DFT results

trigonal Al₃PAs₂ (P3m1), under 6 GPa / rSCAN / calculated smallest direct gap: 2.889 eV
SrTa2O6 (P4/mmm) / HSE06 / calculated smallest direct gap: 4.159 eV [experiment: SrTa2O6 (orthorhombic, Pnma): band gap 4.4 eV]
monoclinic InAl₃P₂As₂ (Cm) / HSE06 / calculated smallest direct gap: 2.526 eV
monoclinic CuAlS₂ (C2) / HSE06 / calculated smallest direct gap: 3.360 eV [experiment: CuAlS2 (chalcopyrite, I-42d): band gap 3.5 eV]
NaAlBiH (P63mc) / DD-PBE0 / calculated smallest direct gap: 1.431 eV
Ti2Rh2AsP (P-4m2) / PBEsol / calculated smallest direct gap: 0.807 eV
α-ZnP2 (P43212), +1% biaxial strain in the (001) plane / PBEsol / calculated smallest direct gap: 1.353 eV [experiment: unstrained ZnP2 (P41212): smallest direct gap 2.46 eV (optical spectra)]
rhombohedral Ag₃TiF₇ (R3m), under uniaxial strain of +1% in the [11-20] direction / HSE06 / calculated smallest direct gap: 3.458 eV
Rb4HCl2Br (P2/m), +1% uniaxial strain along [100], other dimensions held / GW (G₀W₀@HSE06) / calculated smallest direct gap: 6.500 eV
InAuO2 (P63/mmc) / HSE06 / calculated smallest direct gap: 2.494 eV
rock-salt PbTe (Fm-3m), under uniaxial strain of +0.75% in the [110] direction / WC / calculated smallest direct gap: 0.731 eV [experiment: unstrained PbTe (rocksalt, Fm-3m): smallest direct gap 0.32 eV (300 K, direct)]
monoclinic Rb₂H₂Se (C2/c), same cell size and shape as Rb₂H₂Te / LDA / calculated smallest direct gap: 2.875 eV
Sr2NF (R-3m) / HSE06 / calculated smallest direct gap: 2.697 eV
RbLiSnCl6 (P312) / PBEsol+D3(BJ)+SOC / calculated smallest direct gap: 3.063 eV
orthorhombic Ga₄PAs₂Sb (Pmm2), same cell size and shape as Al₄PAs₂Sb / PBE0 / calculated smallest direct gap: 1.606 eV
Mo3WO12 (Cm) / HSE06 / calculated smallest direct gap: 2.388 eV
Cd3ZnSe3Te (Cm) / MGGAC / calculated smallest direct gap: 1.649 eV
monoclinic CuAlSTe (Cc), biaxially strained by +3% in the (001) plane, cell otherwise fixed / evGW@r2SCAN / calculated smallest direct gap: 2.016 eV
SrZnOTe (P63mc) / r2SCAN+D3(BJ)-ATM / calculated smallest direct gap: 2.482 eV
BaSiO3 (R-3m), +2.4% biaxial strain in the (11-20) plane / GLLB-SC / calculated smallest direct gap: 6.507 eV
trigonal ordered GaP₀.₂₅As₀.₇₅ (P3m1) / HSE06 / calculated smallest direct gap: 1.499 eV [experiment: GaP0.25As0.75 (alloy, F-43m): band gap 1.72 eV (film, photoluminescence)]
anatase-type SnO2 (I41/amd) / HSE06 / calculated smallest direct gap: 3.939 eV / energy relative to the Pnma structure: -114.5 meV/atom [experiment: SnO2 (rutile, P42/mnm): band gap 3.5 eV]
Cs2KLa3Te6 (C2/m) / HISS / calculated smallest direct gap: 2.816 eV
tetragonal LuSbO₄ (I4₁/a) / AM05 / calculated smallest direct gap: 2.480 eV